TaLuO₄ (space group Pnc2) / SevenNet-l3i5 (machine-learned potential) / cell volume per atom 12.7 Å³ per atom [measured: TaLuO4 (P2/c): volume 11.92 Å³/atom (diffraction)]
Hf2ZrSnO8 (space group Cmmm) / PET-OMat-S (machine-learned potential) / cell volume per atom 12.8 Å³ per atom
MoTiS₃Se (space group P3m1) / optB88-vdW / cell volume per atom 19.7 Å³ per atom
Mg3S2Se (space group P3m1) / PET-OMAD-S (machine-learned potential) / cell volume per atom 23.7 Å³ per atom
MnCo (space group Pm-3m), +1.5% biaxial strain in the (111) plane / PET-OMat-S (machine-learned potential) / cell volume per atom 11.8 Å³ per atom
Pt2TlS3 (space group P-3m1), +1.5% biaxial strain in the (0001) plane / SevenNet-l3i5 (machine-learned potential) / cell volume per atom 23.5 Å³ per atom
ordered TiTe₀.₂₅S₀.₇₅ (space group P-6m2) / PBE+U / cell volume per atom 17.0 Å³ per atom
Cr₃Bi₂SbO₉ (space group C2/m) / PBE+U / cell volume per atom 12.3 Å³ per atom
Al₂LuScO₆ (space group P2₁/c), at 12 GPa / PET-MAD-S 1.6 (machine-learned potential) / cell volume per atom 10.2 Å³ per atom
Ga₈CuLu₂ (space group P4/mmm) / GGA-PBE / cell volume per atom 18.3 Å³ per atom
face-centered cubic Rh / r²SCAN / cell volume per atom 13.7 Å³ per atom [measured: volume 13.75 Å³/atom (diffraction)]
TiWN2 (space group P4/mmm) / GGA-PBEsol / cell volume per atom 9.6 Å³ per atom